[PBE] Ga3PSb2 in P3m1, no. 156, pressure: 3 GPa: volume = 25.4 Å³/atom
[PBE] Ni5Ca in P6/mmm, no. 191, at the lattice parameters of CaZn5: density of states within about 0.2 eV of the Fermi level = 1.609 states/eV per atom, spin polarisation near the Fermi level = -76.27 %, largest spin moment on one atom = 0.583 μB
[PBE] HgAg2Ni in C2/m, no. 12, (100) biaxial strain, ε = -0.8%: lattice constant a = 10.22 Å, lattice constant b = 2.960 Å, lattice constant c = 4.702 Å, density = 11.67 g/cm³, mean distance to the nearest neighbour = 2.720 Å, shortest distance from Hg to its first shell of neighbours = 2.778 Å
[PET-MAD-S 1.6 (machine-learned potential)] ordered W0.75Mo0.25O3 in P4, no. 75, (100) biaxial strain, ε = -2.4%: volume = 13.1 Å³/atom
[r2SCAN] Al7Cu2Ru5 in P4/mmm, no. 123, (001) biaxial strain, ε = +1.6% (remark: doubtful): energy relative to the unstrained cell = 7.410 meV/atom
[GW (G0W0@PBEsol)] ordered Cd0.5Zn0.5Se in P-4m2, no. 115: calculated smallest direct gap = 1.531 eV [experimental value: Cd0.5Zn0.5Se (alloy, F-43m): band gap 2.1 eV (experimental value quoted from Adachi's 2009 compilation)]
[MACE-MPA-0 (machine-learned potential)] HgLa in Pm-3m, no. 221, at the lattice parameters of LaZn (remark: without LO-TO splitting): highest zone-center phonon = 101 cm-1
[PBE] ZrSnSe2Te2, atomically thin sheet, +1.2% equibiaxial in-plane strain: work function = 5.61 eV
[HSE06] Al2InBP4 in R3m, no. 160, at the lattice parameters of InAl2BAs4: calculated band gap = 0.87 eV
[PBEsol] InBPSb in R3m, no. 160, at the lattice parameters of InBPAs (remark: doubtful: the gap is so narrow that the bands may be crossed or inverted): calculated band gap = 0.10 eV
[rev-vdW-DF2] alpha-NaFeO2-type HfSrN2 in R-3m, no. 166: bulk modulus = 159 GPa
[PET-OMat-S (machine-learned potential)] ZrSiC2 in Pm, no. 6: bulk modulus = 177 GPa
[LDA] ReTiS3Te in P3m1, no. 156: density of states within about 0.2 eV of the Fermi level = 0.827 states/eV per atom
[MACE-MPA-0+D3(BJ) (machine-learned potential)] AgCl in P63/mmc: energy relative to the rocksalt structure = 48.15 meV/atom
[PBEsol+D3(BJ)] AsAlO3 in R3m: calculated band gap = 3.59 eV
[PBEsol] NiPtCoFe in Pmmm, no. 47, shear strain of +4.5% between the [010] and [100] directions: density of states within about 0.2 eV of the Fermi level = 0.726 states/eV per atom, mean Fermi velocity = 3.493 10⁵ m/s, spin polarisation near the Fermi level = -44.77 %, largest spin moment on one atom = 2.833 μB, energy relative to the unstrained cell = 13.98 meV/atom, shear stress = 8.183 GPa
[PBE] BiBa4Sb in I4mm, no. 107: lattice constant a = 5.337 Å, lattice constant c = 19.16 Å, density = 5.355 g/cm³, mean distance to the nearest neighbour = 3.602 Å
[PBE] Ir2PdRuGe4 in Pm, no. 6 (remark: doubtful: it includes the strain energy of another functional's geometry): formation energy = -0.32 eV/atom
[r2SCAN] InGa2P2As in P3m1: electron effective mass = 0.08 m_e
[PET-OMat-S (machine-learned potential)] Pd3CuSn4 in P-3m1: volume = 20.4 Å³/atom
[GFN1-xTB (tight binding)] Bi2Te3 in R-3m, no. 166, (0001) biaxial strain, ε = -1.2%: lowest optical phonon at the zone centre (negative if imaginary) = 45.44 cm⁻¹
[RPBE] ordered In0.75Al0.25P in I-42m, no. 121: formation energy = -0.33 eV/atom
[PBE] wurtzite BeS in P63mc: calculated smallest direct gap = 5.051 eV
[PW91] eta2-CuAl, +2.4% biaxial strain in (001), no Poisson relaxation: density of states within about 0.2 eV of the Fermi level = 0.212 states/eV per atom